Calculations on a neutral vacancy on the Zn sublattice in zinc nitride ZnN6 (P1) (28-atom cell, Zn-rich growth conditions) with MACE-MPA-0+D3(BJ) (machine-learned potential) yield an E_f of 2.04 eV.
With r²SCAN+rVV10, we obtain for the (100) surface of ZrCoSi (Pnma) (9.6 Å film) a work function of 4.85 eV.
Calculations on a (110) surface slab of PdSn intermetallic (approximately 10 Å thick, with Si on the outermost Sn sites) with HSE yield a computed VBM–CBM gap of 0.00 eV.
Calculations on Y6C2N (C2/m) with r²SCAN+SOC yield a DOS within ~0.2 eV of E_F of 0.693 states/eV per atom.
Calculations on Te substituting for Se (site 4 of 4) in SnGe3Se8 (C2) (1 in 24) with PET-OMat-S (machine-learned potential) yield a substitutional energy of 0.38 eV.
Calculations on a neutral Mg self-interstitial in MgAg5Zn intermetallic (P4/mmm) (28-atom simulation cell) with DFT-LDA yield a DOS within ~0.4 eV of E_F of 0.300 states/eV per atom.
With r²SCAN, we obtain for Y8Hf8Zn15Cd intermetallic (I4mm) an a of 9.635 Å and a c lattice constant of 13.86 Å.
Calculations on a Ni substitutional on Zn (site 4 of 5) in Sr2PtZn7 intermetallic (C222) (substitution level 1/21) with r²SCAN yield a DOS within ~0.4 eV of E_F of 0.468 states/eV per atom.
As measured, Cs2TeBr6 (Fm-3m) has an optical gap of 2.2 eV (optical). Calculations on vacancy-ordered double perovskite cesium hexabromotellurate(IV) with DSH yield a computed largest energy gap near the Fermi level of 3.702 eV and a computed HOMO-LUMO energy gap ΔE_HL of 3.702 eV.
With DFT-LDA, we obtain for the (100) surface of Ag5Cu2 (C2/m) (14.2 Å film) a DOS within ~0.2 eV of E_F of 0.282 states/eV per atom.
Calculations on an In substitutional on Ge in tantalum aluminum germanide Ta6AlGe (Pm-3) (substitution level 1/4) with MACE-MPA-0 (machine-learned potential) yield a substitutional energy of 1.51 eV.
Calculations on a 2D slab of hafnium tin selenide HfSn2Se6 with HSE yield a computed largest energy gap near the Fermi level of 1.165 eV and a computed HOMO-LUMO energy gap ΔE_HL of 1.165 eV.
With HSE, we obtain for a (010) slab of HfTi2SiO8 (Cmm2) (9.7 Å thick film) a computed minimum direct band gap of 2.759 eV.
With HSE, we obtain for a (110) slab of NbMo8 intermetallic (I4/mmm) (6.7 Å thick film) a computed VBM–CBM gap of 0.00 eV.
Calculations on the calcium sulfide Ca4S3 (R-3m) with DFT-LDA yield a DOS within ~0.2 eV of E_F of 0.247 states/eV per atom.
With SevenNet-0 (machine-learned potential), we obtain for the calcium aluminum fluoride CaAlF6 (Fm-3m) a ΔE_f of -3.20 eV/atom.